First-principles data

Compound & Space group & experimental value & Theory & r2SCAN band gap without spin-orbit coupling [eV] \\
\hline
Sr2GeTe4 & P21/m & - & r2SCAN meta-GGA & 0.52 \\
CdSe & P42/mnm & CdSe (phase not stated): band gap 1.83 eV (4.2 K) & r2SCAN meta-GGA & 1.24 \\
PtSnO4 & C2/m & - & r2SCAN meta-GGA & 2.39 \\
SrCa2V2O8 & R-3 & - & r2SCAN meta-GGA & 4.09 \\
C10H8Br2N2Pb & C2/c & - & r2SCAN meta-GGA & 2.03 \\
K3Sc2SbTe6 & C2/m & - & r2SCAN meta-GGA & 1.70 \\
K2SrCeSe4 & P2/m & - & r2SCAN meta-GGA & 0.90 \\
Pb5PoS4 & Immm & - & r2SCAN meta-GGA & 0.11 \\
ordered Cd0.2Zn0.8S & P3m1 & Cd0.2Zn0.8S (alloy, F-43m): band gap 3.25 eV (film, 190 nm, optical absorption) & r2SCAN meta-GGA & 1.97 \\
Pb3TeO4I2 & Amm2 & - & r2SCAN meta-GGA & 2.16 \\
cubic K2Sn2O3 & - & - & r2SCAN meta-GGA & 1.50 \\
PdS6I2 & P-1 & - & r2SCAN meta-GGA & 0.83 \\
Cs2Cd2Po2S & C2/m & - & r2SCAN meta-GGA & 1.54 \\
IrPS & P21/c & - & r2SCAN meta-GGA & 1.58 \\
C19H15FeNO3 & P-1 & - & r2SCAN meta-GGA & 1.26 \\
MoSeS & P-6m2 & MoSeS (P3m1): optical gap 1.68 eV (film, 1 layer, photoluminescence) & r2SCAN meta-GGA & 0.65 \\
HfNb3O6 & R-3 & - & r2SCAN meta-GGA & 1.27 \\
SrPdV2O8 & P-3m1 & - & r2SCAN meta-GGA & 1.93 \\
Cs2SnIBr3 & I4mm & - & r2SCAN meta-GGA & 1.26 \\
C32H40Cl4N2Pd & P-1 & - & r2SCAN meta-GGA & 2.24 \\
BaAgAuF6 & C2 & - & r2SCAN meta-GGA & 0.70 \\
Cs2PO3F & Pnma & - & r2SCAN meta-GGA & 5.28 \\
AcBeZrN3 & P21/m & - & r2SCAN meta-GGA & 0.79 \\
BaAg2F4 & I41/a & - & r2SCAN meta-GGA & 2.07 \\